First-principles data

BiFeSrBaO₆ (F4̄3m), pressurized to 4 GPa
functional: DFT-PBEsol
remark: not the ground state
magnetic moment: 0.29 μB per atom

Ni₁₆Nb₆Ge₆Si (Fm3̄m)
functional: DFT-PBE
magnetic moment: 0.00 μB per atom

HfCrSr₂O₆ (Fm3̄m)
functional: r²SCAN+rVV10
magnetic moment: 0.20 μB per atom

NbRuSr₂O₆ (I4/m)
functional: DFT-PBEsol
magnetic moment: 0.10 μB per atom

AlMn₂GdAs (I4mm)
functional: DFT-r2SCAN
magnetic moment: 2.41 μB per atom

CoBaS₂ (P4/nmm)
functional: DFT-PBEsol
magnetic moment: 0.03 μB per atom

RbHg3CoF9 (P-6c2)
functional: DFT-r2SCAN
magnetic moment: 0.23 μB per atom

FeB-type manganese monoboride (Pnma)
functional: DFT-PBE
magnetic moment: 0.92 μB per atom
measured: saturation moment per atom 0.96 μB (0 K)

Fe₃ReN (Pm3̄m)
functional: WC
magnetic moment: 0.95 μB per atom

CoRh (R3̄m), -0.8% [0001] uniaxial strain
functional: DFT-PBEsol
remark: doubtful
magnetic moment: 1.02 μB per atom

MnCdCl₄, sheet, ΔL/L0 = +2% along the in-plane direction orthogonal to a shortest lattice vector, other dimensions clamped
functional: DFT-HSE06
magnetic moment: 0.83 μB per atom

Ni₂MnCoFe₆ (P4mm)
functional: rSCAN
magnetic moment: 2.22 μB per atom

AlMn₃ (I4/mmm), -1% isotropic strain within the (001) plane
functional: DFT-PBE
magnetic moment: 0.38 μB per atom

Heusler Co₂ZnGe, fixed MnCo₂Ge cell
functional: DFT-r2SCAN
magnetic moment: 0.25 μB per atom

LaYCo4Cu4As4 (Pm)
functional: DFT-r2SCAN
magnetic moment: 0.39 μB per atom

CuNi₂Co (Cmmm)
functional: rSCAN
magnetic moment: 0.74 μB per atom

orthorhombic iron monoselenide (Cmme), -1.5% isotropic strain within the (001) plane
functional: r²SCAN+rVV10
magnetic moment: 0.00 μB per atom

FeOCl (P2/c)
functional: rVV10
magnetic moment: 0.00 μB per atom

MoVMn₂O₈ (C2/m)
functional: DFT-r2SCAN
magnetic moment: 0.75 μB per atom

ReMoS₄ (P6̄m2)
functional: r²SCAN+rVV10
magnetic moment: 0.15 μB per atom

Sc2FeSe4 (Fd-3m)
functional: DFT-PBE
magnetic moment: 0.57 μB per atom

Pb₂SbVO₆ (Pmm2)
functional: DFT-HSE06
magnetic moment: 0.12 μB per atom

Co₃CaGe₄O₁₂ (C2)
functional: DFT-r2SCAN
magnetic moment: 0.45 μB per atom

FeNi (Pm3̄m)
functional: DFT-PBE
magnetic moment: 1.76 μB per atom
measured: Fe0.5Ni0.5 (alloy, Fm-3m): saturation moment per atom 1.56 μB (single crystal, 300 K, disordered, volume magnetization)

SnCuNiCo (P2₁/m), -0.75% [001] uniaxial strain
functional: vdW-DF-cx
magnetic moment: 0.30 μB per atom

Sn₆Mn₆Hf (P6/mmm), magnetic moments reversed on every other (101̄1) plane
functional: DFT-PBE
magnetic moment: 0.00 μB per atom

BiLa₂FeO₆ (R3̄), +1.6% [11̄00] uniaxial strain
functional: PBE+U
magnetic moment: 0.50 μB per atom

bcc elemental iron, uniaxial [001] strain of -3.6%, laterally clamped
functional: DFT-PBE
magnetic moment: 2.03 μB per atom
measured: unstrained Fe (Im-3m): saturation moment per atom 2.22 μB (magnetization)

VAl₅Lu₃O₁₄ (P321)
functional: PBE+U
magnetic moment: 0.04 μB per atom

V₂Ti₇Li₂O₁₉ (C2/m)
functional: PBE+U
magnetic moment: 0.07 μB per atom

SrRuO3 (I4/mcm), +1.5% biaxial strain in the (001) plane
functional: DFT-PBEsol
magnetic moment: 0.29 μB per atom
measured: unstrained SrRuO3 (orthorhombic perovskite, Pnma): saturation moment per atom 0.28 μB

ReVO₄ (Cmcm)
functional: PBE+U
magnetic moment: 0.00 μB per atom